Y2Co17C [C2/m, monoclinic] was studied in PBE, where its net spin moment equals 1.17 Bohr magnetons per atom.

SrMgS2 [R-3m, rhombohedral] was studied in PBE, where its average volume per atom equals 22.6 Å^3/atom.

Within HSE06@PBE, Si2GeO6 [C222, orthorhombic] (+1.6% uniaxial strain along [100], other dimensions held) is found to have a calculated direct band gap of 6.379 eV.

Within PBEsol, TiSi6C7 [R3m, rhombohedral] (-1.5% uniaxial strain along [0001]) is found to have an a-axis length of 3.110 Å, a lattice parameter c of 53.03 Å, a crystal density of 3.369 g/cm³, a mean nearest-neighbor separation of 1.883 Å, a shortest center-to-vertex distance in the C coordination polyhedron of 1.860 Å and a d_max from C to its first coordination shell of 2.029 Å.

CaAl2Si2-type BaCd2As2 was studied in PBE, where its formation energy from the elements equals -0.66 eV per atom.

V2NbCN2 [Immm, orthorhombic] was studied in PET-MAD-S 1.6 (machine-learned potential), where its average volume per atom equals 9.6 Å^3/atom.

SnSiO4 [P21, monoclinic] (on the lattice of GeSiO4) was studied in optB86b-vdW (remark: doubtful), where its hole effective mass mh* harmonically averaged over directions equals 2.832 m₀.

Ba2TiNbO6 [P4/mmm, tetragonal] (+2% uniaxial strain along [100], other dimensions held) was studied in vdW-DF-cx, where its DOS at the Fermi level equals 0.208 states/eV per atom, its strain energy Es equals 5.364 meV atom⁻¹ and its uniaxial stress (tension positive) equals 6.254 GPa.

Within LDA, ScLuAl2O6 [I-42m, tetragonal] is found to have a formation energy from the elements of -3.53 eV per atom.

Within PBEsol, IrCo2Si6 [P-3m1] (remark: doubtful: it includes the strain energy of another functional's geometry) is found to have a formation energy from the elements of -0.54 eV per atom.

Within LDA, MnFeNi6 [P4/mmm] (+3% uniaxial strain along [001]) (remark: doubtful) is found to have an average DOS within approximately ±0.2 eV of the Fermi level of 0.921 states/eV per atom.

hexagonal WC [P-6m2] (-0.5% biaxial strain in the (0001) plane) was studied in PBE, where its average volume per atom equals 10.5 Å^3/atom. In the lab, unstrained WC (P-6m2) shows a volume of 10.38 Å³/atom (diffraction).

SnMoO5 [P21/m] (+1.6% biaxial strain in the (001) plane) was studied in rev-vdW-DF2 (remark: doubtful: the k-points may have missed a band edge, or a crossing of bands), where its CBM effective mass equals 2.73 m₀.

Within GLLB-SC, CsI [Fm-3m, cubic] (+3% biaxial strain in the (111) plane) is found to have a calculated direct band gap of 7.448 eV. When unstrained CsI (CsCl type, Pm-3m) is measured, the band gap is 6.1 eV (mostly low-temperature values).

Within r²SCAN+D3(BJ), Sc4O3S3 [P2/m] (at 12 GPa) is found to have an average volume per atom of 14.0 Å^3/atom.

Within PBE, PdNi3Ag2Sn2 [Pm, monoclinic] (+1.5% biaxial strain in the (010) plane) is found to have an a-axis length of 4.756 Å, a cell length b of 4.409 Å, a lattice parameter c of 6.036 Å, a crystal density of 9.651 g/cm³, a mean nearest-neighbor separation of 2.696 Å and a shortest center-to-vertex distance in the Pd coordination polyhedron of 2.715 Å.